DFT results

| Crystal | Symmetry | System | Theory | Remark | Volume [Å³/atom] | measured |
|---|---|---|---|---|---|---|
| Al8P3As5 | P2 | - | PBEsol | - | 22 | - |
| VSeNbO6 | Ima2 | - | PBE+U | - | 14 | - |
| InB5N5Sb | P3m1 | - | optB88-vdW | - | 9 | - |
| TiN (titanium nitride) | - | uniaxially strained by +1% along [001] | r2SCAN | - | 10 | unstrained TiN (Fm-3m): volume = 9.49 Å³/atom (diffraction) |
| Bi2TiCrO8 | I-4 | - | PET-MAD-S 1.6 (machine-learned potential) | - | 13 | - |
| InSbSe3 | R3m | +0.75% (0001) biaxial strain | MACE-MPA-0+D3(BJ) (machine-learned potential) | - | 26 | - |
| In3P2As | Pmm2 | - | r2SCAN | - | 27 | - |
| In3ScO6 | R-3 | R-3 ordering, 50% unlike pairs | PBEsol | - | 12 | - |
| SrCaHf2O6 | I-42m | - | r2SCAN | - | 13 | - |
| Na2BiSbO6 | R3 | +0.5% (0001) biaxial strain | r2SCAN | - | 14 | - |
| WSiC2 | I-42d | -1% (001) biaxial strain | MACE-MPA-0 (machine-learned potential) | - | 12 | - |
| GaSn3 | Fm-3m | at 1.5 gigapascals | PBE | - | 25 | - |
| B2PN | P-4m2 | at 2 gigapascals | PBEsol | - | 9 | - |
| NiCrO4 (nickel chromate) | Cmcm | - | CHGNet 0.3.0 (machine-learned potential) | doubtful: the cell may not be fully relaxed | 12 | volume = 11.57 Å³/atom (diffraction) |
| Au3In3N2Sb2 | P4mm | at 1 gigapascals | MACE-MPA-0 (machine-learned potential) | - | 21 | - |
| Co2NiGe6 | P-3m1 | at 12 gigapascals | MACE-MPA-0 (machine-learned potential) | - | 14 | - |
| CsSnCl2Br perovskite | P4/mmm | - | r2SCAN | - | 36 | - |
| K2HfF6 (potassium hexafluorohafnate) | C2/c | - | PET-OMAD-S (machine-learned potential) | - | 14 | - |
| ScNbGa2 | P4/mmm | - | PET-OMat-S (machine-learned potential) | - | 18 | - |
| InGa2As2Sb | Imm2 | +1% (001) biaxial strain | LDA | - | 26 | - |
| SrAl4O7 (strontium dialuminate) | C2/c | - | PBEsol | - | 13 | volume = 13.03 Å³/atom (diffraction) |
| Cr3NiO6 | R3 | - | CHGNet 0.3.0 (machine-learned potential) | not the ground state | 10 | - |
| MgAg2V2F14 | C2/m | - | PBE+U | - | 14 | - |
| Sn2SiGe3 | P3m1 | - | PET-OMat-S (machine-learned potential) | - | 27 | - |
| Sn3Ge4C | P3m1 | -1.5% (10-10) biaxial strain | LDA | - | 22 | - |
| InGaN2 | P3m1 | -1% (10-10) biaxial strain | PBEsol | - | 13 | - |
| MgInAlO4 | R3m | - | PBE | - | 12 | - |
| YAlO3 (yttrium orthoaluminate) | R-3c | - | r2SCAN | - | 10 | YAlO3 (P63/mmc): volume = 12.34 Å³/atom (diffraction) |
| SnGeO4 | P2/c | - | PET-MAD-S 1.6 (machine-learned potential) | - | 10 | - |
| SiGe | R3m | +0.5% (0001) biaxial strain | PBEsol | - | 21 | - |
| zircon-type scandium phosphate | - | -1% (001) biaxial strain | MACE-MPA-0 (machine-learned potential) | - | 11 | unstrained ScPO4 (I41/amd): volume = 10.50 Å³/atom (diffraction) |
| Al4TeSeS2 | P3m1 | - | r2SCAN+D3(BJ) | - | 25 | - |